Simulation summary

* B2 MgLi (space group Pm-3m): CHGNet 0.3.0 (machine-learned potential) V/N 20.4 Å³ per atom
* AgCuAl2 (space group P-3m1): EAM (force field) V/N 18.3 Å³ per atom
* Ba2LaCu3O7 (space group Pmmm), +1.5% biaxial strain in the (001) plane: PET-OMAD-S (machine-learned potential) V/N 13.8 Å³ per atom
* Mg2Cd2SeTe3 (space group Cm), -0.8% uniaxial strain along [001]: DFT-r2SCAN V/N 32.5 Å³ per atom
* K2HgAs (space group P63/mmc): DFT-PBEsol V/N 30.8 Å³ per atom
* Pt3In5Al (space group P3m1), -1.5% uniaxial strain along [0001]: MACE-MPA-0 (machine-learned potential) V/N 21.8 Å³ per atom
* RuAl2 (space group I4/mmm), -1% uniaxial deformation along [100]: DFT-PBEsol V/N 13.7 Å³ per atom
* ZnSnO3 (space group R3c), biaxially strained by -2.4% in the (0001) plane: DFT-PBE V/N 11.4 Å³ per atom
* WMo3S6Se2 (space group Cm), biaxially strained by +4.5% in the (100) plane: PET-OMAD-S+D3(BJ) (machine-learned potential) V/N 18.1 Å³ per atom
* YScAlN3 (space group Imm2), +2.4% uniaxial deformation along [001]: DFT (LDA) V/N 11.4 Å³ per atom
* B2 YRh: MACE-MPA-0 (machine-learned potential) V/N 20.3 Å³ per atom [experimental value: volume = 19.77 Å³/atom (diffraction)]
* ScPb2SbO6 (space group P4/mmm), under 2 GPa: CHGNet 0.3.0 (machine-learned potential) V/N 13.6 Å³ per atom